DFT results

compound & space group & case & functional & result & observed \\
\hline
Al$_{8}$AgY$_{23}$O$_{48}$ & P1 & - & DFT (r2SCAN) & computed band gap E$_{g}$ 1.19 eV & - \\
AgBa$_{8}$Li$_{3}$Na$_{4}$Te$_{8}$F$_{8}$ & P$\bar{4}$2m & - & r2SCAN+rVV10 & calculated density 5.04 g cm⁻³; signed distance to the hull of all other phases (positive above) 29 meV per atom; atomization energy per atom 4.32 eV per atom & - \\
Al2GeO5 & P-1 & (01-2) surface & DFT (r2SCAN) & valence band maximum below the vacuum level 7.42 eV & - \\
Y$_{2}$C (0001) surface & R$\bar{3}$m & - & DFT (PBEsol) & γ$_{surf}$ 0.82 J m-2 & - \\
GaHf (111) surface & Cmcm & - & DFT (r2SCAN) & E$_{vac}$ − E$_{F}$ 4.50 eV & - \\
InBa$_{4}$As$_{3}$Te (110) surface & Cmmm & - & the study of adsorption in HSE06 (starting from r2SCAN+rVV10's structures) & ΔE_O* (HSE06) 0.04 eV; ΔE_S* (HSE06) -1.11 eV; HSE06 adsorption energy difference ΔE_O* − ΔE_S* 1.15 eV & - \\
scheelite-type AgIO$_{4}$ & - & - & hybrid DFT (HSE06) & computed smallest valence-to-conduction band separation at the same k-point 2.02 eV; bandgap calculated with spin–orbit coupling (SOC) 1.67 eV & band gap 1.69 eV (direct) \\
Zr$_{3}$N$_{4}$ & P6$_{3}$/m & - & DFT (r2SCAN) & rigidity modulus 48 GPa; modulus of elasticity 132 GPa & Zr3N4 (Pnma): Young's modulus 171.5 GPa (film, mean of five paired hardness and modulus readings) \\
VSr$_{2}$O$_{3}$N & P2$_{1}$/c & - & DFT (r2SCAN) & ΔE$_{f}$ -2.66 eV per atom & - \\
AuRb & Cmcm & - & HSE06+D3 & computed band gap E$_{g}$ 0.16 eV & - \\
ZrU$_{3}$N$_{4}$ & Cmmm & - & DFT (r2SCAN) & ΔE$_{f}$ -1.64 eV per atom & - \\
Al$_{2}$Ga$_{3}$Zn$_{4}$CsTe$_{3}$Se$_{9}$ & P1 & - & r2SCAN+rVV10 & bulk modulus K 39 GPa & - \\
Cu$_{4}$Ni$_{3}$CoV$_{4}$ & P2/m & - & DFT (r2SCAN) & rigidity modulus 73 GPa; modulus of elasticity 195 GPa & - \\
CaBa$_{2}$O$_{2}$F$_{2}$ & I4/mmm & - & DFT (r2SCAN) & bulk modulus K 70 GPa & - \\
Ga$_{2}$MgTe$_{4}$ (211) surface & I$\bar{4}$ & - & r2SCAN+rVV10 & γ$_{surf}$ 0.52 J m-2 & - \\
Al3TeSeS & P-1 & - & HSEsol & computed smallest valence-to-conduction band separation at the same k-point 2.34 eV; bandgap calculated with spin–orbit coupling (SOC) 1.96 eV; calculated density 3.31 g cm⁻³; signed distance to the hull of all other phases (positive above) 40 meV per atom & - \\